DFT results

Compound & Symmetry & System & observed & Functional & Remark & Result \\
\hline
PtIn2 & Fm-3m & - & - & WC & - & density of states within about 0.2 eV of the Fermi energy 0.376 states/eV per atom; Fermi velocity averaged over the Fermi surface 11.44 10⁵ m/s \\
MoP & P-6m2 & - & Debye temperature 573 K (hexagonal WC-type, single crystal, calorimetric, specific heat) & DFT (PBE) & - & elastic Debye temperature θD 580.9 K \\
platinum disulphide (PtS₂) & - & two-dimensional (2D) nanosheet, +4.8% biaxial strain in its plane & - & GFN1-xTB (tight binding) & - & E(ε) − E(0) 39.59 meV atom⁻¹; average in-plane stress σ2D (+ tensile, − compressive) 3.293 N/m \\
Li2NbOsS6 & R-3 & - & - & DFT (PBEsol) & - & atomic volume 17.1 Å^3/atom \\
Ti₅NbN₆ & P3̄m1, #164 & - & - & GFN1-xTB (tight binding) & without LO-TO splitting & highest optical phonon frequency at Γ 467 cm^-1 \\
HfSiC₂ & R3m, #160 & - & - & SevenNet-l3i5+D3(BJ) (machine-learned potential) & - & bulk modulus B0 163 GPa \\
V₃Ta₃C₄ & P3̄m1, #164 & at 5 GPa & - & DFT (PBEsol) & - & atomic volume 11.5 Å^3/atom \\
ordered PbSe₀.₁₂₅Te₀.₈₇₅ & C2/m, #12 & -0.8% uniaxial strain along [010] & - & DFT (PBE) & - & hole eff. mass (directional harmonic avg.) 0.130 m_0; E(ε) − E(0) 0.328 meV atom⁻¹; uniaxial tensile stress (negative in compression) -0.371 GPa \\